Computed values

## (0001) trigonal ZnCuAs surface (space group P-3m1), 7.2 Å thick film
r2SCAN results
average distance from each atom to its closest neighbor: 2.429 Å
vertical distance between the film's topmost and bottommost nuclei: 4.634 Å
shortest nearest-neighbor distance: 2.397 Å

## TlSe-type InGaTe2 (space group I4/mcm), Mg substituting for Ga, 1 in 8
r2SCAN results
lattice constant a: 8.411 Å
c-axis lattice parameter: 6.877 Å
mean distance between the dopant and its 4 nearest neighbours: 2.795 Å
change in cell volume per atom: -1.780 %

## (010) monoclinic In<sub>3</sub>AuSr<sub>2</sub> surface (space group Cm), 4.9 Å thick film
PBEsol results
surface energy γ: 0.8 J/m2

## orthorhombic GaAl<sub>3</sub>P<sub>3</sub>Sb (space group Amm2)
r2SCAN results
transverse sound velocity v<sub>t</sub> of the polycrystalline aggregate: 3.712 km s⁻¹
Debye temperature (elastic): 434.9 K

## monoclinic Zn<sub>3</sub>Pt (space group C2/m), neutral platinum antisite on the zinc site (Pt<sub>Zn</sub>) (site 3 of 3), 32-atom host supercell, Pt-rich regime
BEEF-vdW results
remark: doubtful: it includes the strain energy of another functional's geometry
ΔE<sub>f</sub>: -0.9 eV

## monoclinic Al<sub>3</sub>Zn<sub>6</sub>Sr<sub>3</sub>SiGe<sub>2</sub> (space group C2)
PBEsol results
density of states N(E) averaged over approximately E<sub>F</sub> ± 0.4 eV: 0.231 states/eV per atom
mixing energy relative to SrZn<sub>2</sub>AlSi and SrZn<sub>2</sub>AlGe in the Imm2 structure: 0.395 meV/atom

## Ti4O5 (space group I4/m), Ta substituting for Ti, 25% Ta
PBEsol+DMFT results
max. long-lived d moment (PM state): 0.214 Bohr magnetons
largest instantaneous d-shell magnetic moment: 1.434 Bohr magnetons

## (110) tetragonal CuNiRu<sub>2</sub> surface (space group P4/mmm), 7.2 Å thick film
r2SCAN+rVV10 results
surface energy γ: 3.0 J/m2

## (11-20) trigonal ScYSe<sub>2</sub> surface (space group P-3m1), 9.5 Å thick film
r2SCAN results
surface energy γ: 1.0 J/m2

## 1T-PdS<sub>2</sub>
r2SCAN+D3(BJ) results
atomic volume: 17 Å³ per atom
expt.: PdS2 (Pbca): volume 18.99 Å³/atom (diffraction)

## rhombohedral SnAu<sub>4</sub>Ca<sub>3</sub> (space group R-3m), neutral calcium vacancy (V<sub>Ca</sub>) (8-fold site), 32 atoms per supercell, pure elements as reference
r2SCAN-L results
remark: doubtful: it includes the strain energy of another functional's geometry
ΔE<sub>f</sub>: 2.1 eV

## L12 Pt<sub>3</sub>Ti (space group Pm-3m)
PBEsol+SOC results
density of states N(E) averaged over approximately E<sub>F</sub> ± 0.4 eV: 0.735 states/eV per atom

## (100) orthorhombic ZnCd<sub>2</sub>Mg<sub>2</sub>S<sub>5</sub> surface (space group Imm2), 8.0 Å thick film
HSE06 results
surface energy γ: 0.5 J/m2

## rhombohedral Ni<sub>2</sub>InBiO<sub>6</sub> (space group R3), tin substitutional on bismuth (Sn<sub>Bi</sub>), 1/4 substitution
HSE06 results
density of states N(E) averaged over approximately E<sub>F</sub> ± 0.4 eV: 0.088 states/eV per atom
spin polarisation near the Fermi level: 99.86 %
total magnetic moment per cell: 15 Bohr magnetons
maximum local spin moment: 1.743 Bohr magnetons

## tetragonal W<sub>3</sub>V<sub>2</sub>Ta (space group P4/mmm), neutral carbon interstitial defect (C<sub>i</sub>), 24 atoms per supercell, pure elements as reference
PET-OMAD-S (machine-learned potential) results
ΔE<sub>f</sub>: -0.2 eV

## cubic NbO (space group Pm-3m), phosphorus substitutional on oxygen (P<sub>O</sub>), dopant: P, 16.7%
r2SCAN results
mean distance between the dopant and its 4 nearest neighbours: 2.338 Å
change in cell volume per atom: 9.027 %